First-principles data

1. CaPdTe [F-43m, No. 216]: WC volume 23.9 Å³/atom
2. ZrMoC2 [R3m]: r2SCAN+SOC volume 14.4 Å³/atom
3. tetragonal platinum monosulfide: DFT-LDA volume 17.9 Å³/atom [lab value: volume = 18.36 Å³/atom (diffraction)]
4. Sn2OBr2 [C2/m, No. 12]: vdW-DF (remark: doubtful: it relaxed to a cell whose proportions differ from the given one's by over 8%) volume 34.0 Å³/atom
5. TiAl3-type Pd3In: PET-OMAD-S (machine-learned potential) volume 15.7 Å³/atom
6. Ga2Al4PNAs4 [Cm]: GFN1-xTB (tight binding) volume 20.2 Å³/atom
7. chalcopyrite magnesium silicon arsenide: TPSS volume 23.8 Å³/atom
8. Pt8NiAu [P4/m, No. 83]: HSE06 hybrid DFT (remark: doubtful) volume 15.2 Å³/atom
9. NiAg3 [I4/mmm, No. 139]: TM volume 15.1 Å³/atom
10. BaSr2Zn [I4/mmm, No. 139]: PET-OMat-S (machine-learned potential) volume 44.4 Å³/atom
11. RhPd5 [P4/mmm, No. 123]: rev-vdW-DF2 volume 14.7 Å³/atom
12. Ba2RuZnO6 [Fm-3m, No. 225], uniaxial strain ∥ [111]: +2%: CHGNet 0.3.0 (machine-learned potential) (remark: not the ground state) volume 13.8 Å³/atom
13. ZrAgGa2 [P4/mmm, No. 123]: r2SCAN+SOC volume 17.5 Å³/atom
14. Ta2MoSi2 [P4/mbm]: HSE06 hybrid DFT volume 15.1 Å³/atom
15. MoPt2-type VPt2, -1% isotropic strain within the (001) plane: PET-MAD-S 1.6 (machine-learned potential) volume 14.3 Å³/atom [lab value: unstrained VPt2 (Immm): volume = 14.39 Å³/atom (diffraction)]
16. Tm2In [P6_3/mmc, No. 194], under 3 GPa: PET-OMat-S (machine-learned potential) volume 25.8 Å³/atom [lab value: Tm2In (P63/mmc) at ambient pressure: volume = 26.58 Å³/atom (diffraction)]
17. zircon-type scandium vanadate, under 6 GPa: MS-PBEl volume 11.7 Å³/atom [lab value: ScVO4 (I41/amd) at ambient pressure: volume = 11.79 Å³/atom (296 K, diffraction)]
18. CaAl2O4 (monocalcium aluminate) [P2_1/m, No. 11], uniaxial strain ∥ [100]: +2.4%: rigid-ion Morse (force field) volume 10.4 Å³/atom [lab value: unstrained CaAl2O4 (P21/c): volume = 12.76 Å³/atom (diffraction)]
19. Mo2Ir [I4/mmm, No. 139]: DFT-LDA volume 14.8 Å³/atom
20. MgPbAsP [I2_12_12_1, No. 24]: PET-OMat-S (machine-learned potential) volume 28.6 Å³/atom
21. GeSi5C2 [P3m1]: HSE06 hybrid DFT volume 15.0 Å³/atom
22. Ba2SrSO6 [Fm-3m, No. 225]: r2SCAN+D3(BJ)-ATM volume 13.6 Å³/atom
23. Li2TlPBr6 [R-3, No. 148]: MACE-MPA-0 (machine-learned potential) volume 31.5 Å³/atom
24. ZrIrBi [F-43m]: DFT (PBEsol) volume 21.9 Å³/atom
25. HfTi2Zn [P4/mmm, No. 123]: DFT-LDA volume 16.1 Å³/atom
26. As4Te3 [R-3m]: DFT (PBEsol) volume 24.9 Å³/atom
27. TiIrRhCd [F-43m]: DFT (PBEsol) volume 15.1 Å³/atom
28. ordered CrS1.5Se0.5 [P3m1, No. 156], under 8 GPa: r2SCAN+D3(BJ) volume 14.9 Å³/atom
29. MgMnPt2 [Cmmm, No. 65]: r2SCAN+rVV10 volume 15.1 Å³/atom
30. Cs2SeCl4Br2 [I4/mmm, No. 139], -1.5% isotropic strain within the (001) plane: DFT (PBEsol) volume 30.8 Å³/atom
31. NaCdPSe4 [I-4]: DFT (PBEsol) volume 29.8 Å³/atom
32. CdB2SiO6 [R-3, No. 148]: revPBE0 volume 9.3 Å³/atom